Task: estimate the PET-OMat-S (machine-learned potential) result for the Nb3AsP2(100) surface in Fdd2, No. 43 (7.1 Å thick film).
Answer: specific surface energy 2.02 J/m^2

Task: estimate the r2SCAN result for In-site Sn (site 1 of 2) in Au12CuIn3 intermetallic in P4/mmm, No. 123 (1-in-6 replacement).
Answer: ΔE_sub 0.65 eV

Q: What does r2SCAN+D3(BJ) give for Bi-site Sb in BiSF in Pnma, No. 62 (1-in-8 replacement)?
A: The lattice constant a is 6.717 Å, the b lattice parameter is 3.912 Å, the unit cell dimension c is 8.556 Å, the ⟨d⟩ from the doped site to its 6 NNs is 2.637 Å and the change in cell volume per atom is 0.139 %.

Q: What does HISS give for the ordered AlAs0.6Sb0.4(100) surface in Imm2, No. 44 (8.3 Å thick film)?
A: The electron affinity χ is 3.97 eV.

Task: estimate the r2SCAN result for N-site C (site 6 of 7) in indium gallium nitride In4Ga3N7 in Cm, No. 8 (1-in-21 replacement).
Answer: ΔE_sub 3.13 eV

Q: What does PBEsol give for a neutral vacancy on the As sublattice (site 2 of 4) in GaIn5As4Sb2 in Pmm2, No. 25 (24-site supercell)?
A: The calculated highest occupied to lowest unoccupied eigenvalue gap is 0.000 eV.

Task: estimate the OFR2 result for Al2Ti8CN5 in P-3m1, No. 164.
Answer: N(E) within ~0.4 eV of EF 0.343 states/eV per atom

Task: estimate the r2SCAN result for a neutral vacancy on the W sublattice (site 2 of 3) in ordered W0.625Mo0.375 in P4/mmm, No. 123 (32-site supercell).
Answer: N(E) within ~0.4 eV of EF 0.550 states/eV per atom

Task: estimate the PET-OMat-S (machine-learned potential) result for SrGaAlSe4 in P4/nbm.
Answer: volume per atom 27.8 Å3/atom

Task: estimate the MACE-MPA-0 (machine-learned potential) result for Ag3AuHg2O8 in P-1.
Answer: volume per atom 13.7 Å3/atom

Q: What does SG4 give for neutral antisite Si on the In sublattice in InZr4SiC2 in P-6m2, No. 187 (32-site supercell)?
A: The N(E) within ~0.4 eV of EF is 0.355 states/eV per atom.

Q: What does r2SCAN give for a (110)-oriented surface of PdAgZn2 intermetallic in Fm-3m, No. 225 (8.7 Å thick film)?
A: The vacuum work function is 4.70 eV.

Task: estimate the r2SCAN+SOC result for the (110) surface of Zr6N5 in C2/m (9.3 Å film).
Answer: N(E) within ~0.2 eV of EF 0.450 states/eV per atom

Task: estimate the N12 result for Ta-site Hf in tantalum phosphide TaP in I41md, No. 109 (1-in-18 replacement).
Answer: ΔE_sub -0.27 eV

Task: estimate the vdW-DF3-opt2 result for beta-PtO2 in Pnnm, No. 58.
Answer: calculated largest Eg near the Fermi energy 0.573 eV and calculated highest occupied to lowest unoccupied eigenvalue gap 0.573 eV
Experiment gives PtO2 (P-3m1) a band gap of 1.3 eV (film, optical).

Task: estimate the HSE06 result for a (11-20)-oriented surface of lanthanum copper sulfide LaCuS2 in P3m1, No. 156 (8.1 Å thick film).
Answer: calculated VBM–CBM gap 2.71 eV

Task: estimate the HSE06 result for a (100)-oriented surface of BaSr2Pd2 intermetallic in Cmc21, No. 36 (6.7 Å thick film) (remark: doubtful: it includes the strain energy of another functional's geometry).
Answer: specific surface energy 0.55 J/m^2

Task: estimate the LDA result for Al2SSe2 in Imm2, No. 44 (remark: doubtful: it includes the strain energy of another functional's geometry).
Answer: heat of formation -0.91 eV atom⁻¹

Task: estimate the HSE06 result for neutral antisite As on the Se sublattice (next to 3 As and 3 Bi) in a sheet of BiAsSe3 (relative to the pure elements, supercell of 45 atoms) (remark: doubtful: it includes the strain energy of another functional's geometry).
Answer: formation energy 1.27 eV

Task: estimate the PET-OMAD-S (machine-learned potential) result for Ag-site Cd in sodium silver indium telluride NaAgIn2Te4 in I-4, No. 82 (1-in-4 replacement).
Answer: ΔE_sub -0.41 eV

Task: estimate the r2SCAN result for Ge substituting for Si in SrCu3Si2 in P63/mmc (1 in 12).
Answer: lattice constant a 4.035 Å, unit cell dimension c 14.40 Å, ⟨d⟩ from the doped site to its 7 NNs 2.606 Å and change in cell volume per atom 0.429 %

Task: estimate the HISS result for a (11-20)-oriented surface of Ba4Rh2AuZn intermetallic in P-6m2, No. 187 (11.3 Å thick film).
Answer: calculated VBM–CBM gap 0.00 eV

Task: estimate the r2SCAN+D3(BJ)-ATM+SOC result for the hafnium titanium carbide Hf5Ti2C7 in C2/m, No. 12.
Answer: N(E) within ~0.4 eV of EF 0.130 states/eV per atom

Q: What does HSE06 give for the hafnium zirconium tungsten carbide HfZr3WC5 in R3m, No. 160?
A: The N(E) within ~0.4 eV of EF is 0.169 states/eV per atom.